First-principles data

ZrSn3Se2S6 (C2/m, #12) by PBE+D3(BJ) -> enthalpy of formation -0.72 eV per atom
BaSc2B2O7 (R32) by MACE-MPA-0 (machine-learned potential) -> enthalpy of formation -3.13 eV per atom
PtPdCu2 (C2/m, #12) by SevenNet-l3i5 (machine-learned potential) -> enthalpy of formation -0.12 eV per atom
InGa2Al2Sb2As3 (Cm, #8) by LDA -> enthalpy of formation -0.27 eV per atom
LaYO3 (C2/m, #12) by r²SCAN -> enthalpy of formation -3.74 eV per atom
Sb4Se3Te2S (Cm, #8) by PBE+D3(BJ) -> enthalpy of formation -0.21 eV per atom
YScN2 (P4/mmm, #123) by LDA (remark: doubtful: it includes the strain energy of another functional's geometry) -> enthalpy of formation -2.08 eV per atom
β-KBiS2 by r²SCAN+SOC (remark: doubtful: it includes the strain energy of another functional's geometry) -> enthalpy of formation -0.86 eV per atom
TiVW2N2 (Imm2, #44) by PBE -> enthalpy of formation -0.63 eV per atom
Ga2AlAsSb2 (Cmc21, #36) by PET-OMat-S+D3(BJ) (machine-learned potential) -> enthalpy of formation -0.13 eV per atom
Mg3SSeTe (P3m1, #156) by PET-OMat-S (machine-learned potential) -> enthalpy of formation -1.14 eV per atom
Ti3Mo3Ga4 (Amm2, #38) by PW91 (remark: doubtful: it includes the strain energy of another functional's geometry) -> enthalpy of formation -0.27 eV per atom
IrRh5 (C2/m) by PBE -> enthalpy of formation -0.01 eV per atom
YLuTaNbO8 (P2, #3) by PBE -> enthalpy of formation -3.22 eV per atom
BN (Fmm2, #42), 2D slab, layer number N = 1 by rev-vdW-DF2 -> enthalpy of formation -1.31 eV per atom
SnPb3Se4 (Pm-3m, #221) by optB88-vdW -> enthalpy of formation -0.65 eV per atom
ordered W0.5Mo0.5O3 (Pmn21, #31) by PBE (remark: doubtful: it includes the strain energy of another functional's geometry) -> enthalpy of formation -1.98 eV per atom
scheelite-type PbWO4 by WC (remark: doubtful: it includes the strain energy of another functional's geometry) -> enthalpy of formation -1.93 eV per atom; vs measured: formation enthalpy -1.937 eV/atom (298 K, Kubaschewski's thermochemical tables)
Pt2CuAl6 (I4/mmm, #139) by SevenNet-0 (machine-learned potential) -> enthalpy of formation -0.70 eV per atom
Ti2TaRuO8 (Immm) by MACE-MPA-0 (machine-learned potential) -> enthalpy of formation -2.64 eV per atom
corundum-type Ti2O3 by PBEsol -> enthalpy of formation -3.03 eV per atom; vs measured: formation enthalpy -1520.9 kJ/mol (β, 298 K)
AlIn2B3N6 (P31m, #157) by PET-MAD-S 1.6 (machine-learned potential) -> enthalpy of formation -0.33 eV per atom
ordered Ga0.5Al0.5P (Cm, #8) by PBEsol -> enthalpy of formation -0.49 eV per atom
AgPd2AuSn2 (P-3m1) by PBEsol -> enthalpy of formation -0.31 eV per atom
NiCu6 (C2/m, #12) by MACE-MPA-0 (machine-learned potential) -> enthalpy of formation 0.00 eV per atom
KInTe2 (I4/mcm) by PBE+D3(BJ) -> enthalpy of formation -0.73 eV per atom
In2SeS (Cm), sheet, 1 layer by PBE+D3(BJ) -> enthalpy of formation -0.47 eV per atom
InGa3As3Sb (Cm, #8) by PET-OMAD-S (machine-learned potential) -> enthalpy of formation -0.21 eV per atom
α-TiCl3 (R-3), sheet, 1 layer by optB86b-vdW (remark: doubtful: it includes the strain energy of another functional's geometry) -> enthalpy of formation -1.76 eV per atom
TaTe2 (P63/mmc, #194), 2D slab, layer number N = 1 by optB88-vdW (remark: doubtful: it includes the strain energy of another functional's geometry) -> enthalpy of formation -0.24 eV per atom
ScInO3 (R3c) by SevenNet-l3i5 (machine-learned potential) -> enthalpy of formation -2.52 eV per atom
Y2Sc2AlInN6 (Cm) by PBEsol -> enthalpy of formation -1.40 eV per atom